First-principles data

DFT-LDA predicts that BeAg2I4 (I-42m) (remark: doubtful: it includes the strain energy of another functional's geometry) has a ΔHf of -0.6 eV/atom.

r2SCAN meta-GGA gives orthorhombic Cr2 Ir3 Ru3 (Fmmm, no. 69) (remark: doubtful) a ΔHf of -0.1 eV/atom.

WC gives MgLaZn2Ga (I-4m2) a ΔHf of -0.4 eV/atom.

PET-MAD-S 1.6 (machine-learned potential) gives orthorhombic Ge1 Nb1 Si1 Ta1 (Pmm2, no. 25) a ΔHf of -0.3 eV/atom.

r2SCAN meta-GGA predicts that hexagonal C2 Si1 Zr1 (P6_3mc, no. 186) has a ΔHf of -0.1 eV/atom.

vdW-DF2 predicts that triclinic Al2 N3 P3 Si2 Sr2 (P1, no. 1) has a ΔHf of -1.0 eV/atom.

HSE06 hybrid DFT predicts that cubic Co7 Ga1 (Fm-3m, no. 225) has a ΔHf of -0.2 eV/atom.

DFT-LDA gives Ge2MoSiO6 (R3) (remark: doubtful: it includes the strain energy of another functional's geometry) a ΔHf of -2.0 eV/atom.

HSE06 hybrid DFT predicts that B2 ScZn (Pm-3m, no. 221) (remark: doubtful: it includes the strain energy of another functional's geometry) has a ΔHf of -0.4 eV/atom. Experimentally, it has a formation enthalpy of -83 kJ/mol (298 K, high-temperature direct synthesis calorimetry).

DFT-LDA gives Ba2FeO3 (Immm) a ΔHf of -2.6 eV/atom.

HSE06 hybrid DFT gives trigonal aluminum antimonate (P3_121, no. 152) (remark: doubtful: it includes the strain energy of another functional's geometry) a ΔHf of -1.9 eV/atom.

DFT (PBEsol) gives RbK2Cu3P2 (R-3m) a ΔHf of -0.3 eV/atom.

r2SCAN+D3(BJ)-ATM gives LaPdGeP (P4/nmm) a ΔHf of -1.1 eV/atom.

HSE06 hybrid DFT predicts that Y3HfAl8 (P3m1) (remark: doubtful: it includes the strain energy of another functional's geometry) has a ΔHf of -0.5 eV/atom.

PET-MAD-S 1.6 (machine-learned potential) predicts that Sc4Zn3CdSn4 (Imm2) has a ΔHf of -0.4 eV/atom.

DFT (PBEsol) predicts that orthorhombic Bi1 La2 Sb2 (Immm, no. 71) has a ΔHf of -1.0 eV/atom.

DFT (PBEsol) predicts that tetragonal C1 Ge13 (I-4m2, no. 119) has a ΔHf of 0.2 eV/atom.

DFT (PBEsol) predicts that orthorhombic Sc3 Sn1 Te2 (Immm, no. 71) has a ΔHf of -1.0 eV/atom.

AM05 gives hexagonal N3 Ti1 W1 Zr1 (P-6, no. 174) (remark: doubtful: it includes the strain energy of another functional's geometry) a ΔHf of -1.2 eV/atom.

HSE06 hybrid DFT gives orthorhombic Lu1 N1 O2 Ti1 (I2_12_12_1, no. 24) a ΔHf of -2.8 eV/atom.

MACE-MPA-0 (machine-learned potential) gives orthorhombic S1 Se2 Te1 Zn4 (Pmm2, no. 25) a ΔHf of -0.7 eV/atom.

PET-MAD-S 1.6+D3(BJ) (machine-learned potential) gives rhombohedral Al1 F6 Li2 Na1 (R-3, no. 148) a ΔHf of -3.5 eV/atom.

TM predicts that trigonal C1 Cu1 Nb2 S2 (P3m1, no. 156) has a ΔHf of -0.8 eV/atom.

SevenNet-0 (machine-learned potential) gives orthorhombic Na3 S2 Se2 V1 (Cmm2, no. 35) a ΔHf of -1.0 eV/atom.

DFT (PBEsol) gives monoclinic Ag3 Al1 Sn2 Sr6 (C2, no. 5) a ΔHf of -0.4 eV/atom.

r2SCAN meta-GGA predicts that tetragonal Bi1 Sb1 Tl2 (I-42d, no. 122) has a ΔHf of 0.1 eV/atom.

AM05 gives tetragonal In2 Ru3 W1 (P4/mmm, no. 123) a ΔHf of 0.1 eV/atom.

DFT-LDA gives trigonal S4 Se2 Sn2 Zr1 (P3m1, no. 156) a ΔHf of -0.8 eV/atom.

revTPSS gives orthorhombic Mg5 S2 Se1 Te2 (Imm2, no. 44) (remark: doubtful: it includes the strain energy of another functional's geometry) a ΔHf of -1.2 eV/atom.

r2SCAN meta-GGA gives HfIrRhSn (I-4m2) a ΔHf of -0.8 eV/atom.

HSE06 hybrid DFT gives TiCuAl2 (R3m) a ΔHf of -0.2 eV/atom.

r2SCAN+D3(BJ) gives tetragonal C4 Ca1 Se4 (I4_1/amd, no. 141) a ΔHf of 0.2 eV/atom.